1. InGa2Al3N6 (P3m1): r2SCAN+D3(BJ)-ATM calculated band-gap energy 1.74 eV
2. CsK2P (Fm-3m): LDA (remark: doubtful) hole eff. mass (directional harmonic avg.) 0.769 m_0
3. HoCo3B2 (P6/mmm): HSE06 (remark: doubtful: the cells may be in different spin or electronic states, so their differences needn't come from the stated change) magnetic moment 0.87 Bohr magnetons per atom; vs measured: saturation moment per atom 1.627 μB (magnetization at 4.2 K up to 7 T)
4. Zr2Pd2AlSb (I-42d, no. 122): r2SCAN lowest ω_opt(Γ) (< 0 if imaginary) 107.8 cm^-1